| Formula | Space group | Case | expt. | Functional | Volume [Å3/atom] |
|---|---|---|---|---|---|
| ZnAlAsSe | Pmn21 | - | - | HSE06 | 23.0 |
| Mo3Te4 | R-3 | - | volume 24.94 Å³/atom (293 K, diffraction) | r²SCAN | 26.4 |
| AlZr | Fm-3m | non-spin-polarized | - | r²SCAN | 21.6 |
| Sr2Na4SiAs4 | Cc | - | - | HSE06 | 26.6 |
| TiIn4O8 | C2/m | - | - | HSE06 | 13.9 |
| KYMnWO6 | P21 | - | - | r2SCAN+U | 12.6 |
| kotulskite (PdTe) | - | - | volume 21.17 Å³/atom (diffraction) | GGA-PBEsol | 21.0 |
| Bi4As2S3 | P-3m1 | - | - | HSE06+D3 | 25.0 |
| Co5B2P | I4/mcm | - | - | r2SCAN+rVV10 | 9.0 |
| Fe6PbSi | P4/mmm | - | - | r²SCAN | 13.1 |
| HgAgMg | I4mm | - | - | r²SCAN | 19.1 |
| SrCu2Ga2 | I4/mmm | - | - | r²SCAN | 19.0 |
| La2N | R-3m | - | - | r2SCAN+D4 | 26.2 |
| CoAs2O6 | P-31m | - | - | r2SCANh | 9.8 |
| V5B6 | Cmmm | non-spin-polarized | - | r²SCAN | 8.6 |
| CdI2-type ZrTe2 | - | - | - | r2SCAN+D4 | 31.5 |
| Sn4LuSr23O32 | Cmmm | - | - | r2SCANh | 17.1 |
| CrMgO4 | C2/m | - | volume 12.47 Å³/atom (diffraction) | r²SCAN | 12.3 |
| PbCa2I6 | R-3m | - | - | r2SCAN+rVV10 | 41.0 |
| NbTaC2 | R-3m | - | - | r²SCAN | 11.2 |
| Os3W | P63/mmc | - | - | r²SCAN | 14.4 |
| CoSnB2O6 | R-3 | - | - | r2SCAN+U | 9.7 |
| Al4CoEr2Ge2 | I4/mmm | - | - | r²SCAN | 17.9 |
| AlGaCu2S4 | I-4 | - | - | r²SCAN | 18.4 |
| Cs2GeSe4 | C2/m | - | - | r2SCAN+rVV10 | 35.6 |
| Fe2Mn3Ge3 | P63/mcm | - | - | r²SCAN | 13.7 |
| ScSeS | P-1 | - | - | r²SCAN | 21.5 |
| Al3Hf16N12Cl | P63/mmc | no spin | - | r²SCAN | 13.6 |
| SnK2Se3 | P21/c | - | - | HSE06 | 36.7 |
| Ti2Pd9Sb | P4/mmm | - | - | r²SCAN | 15.3 |
| hexagonal GaInO3 | - | - | volume 11.42 Å³/atom (diffraction) | r²SCAN | 11.5 |
| Zr2InS4 | P2/m | - | - | r²SCAN | 25.8 |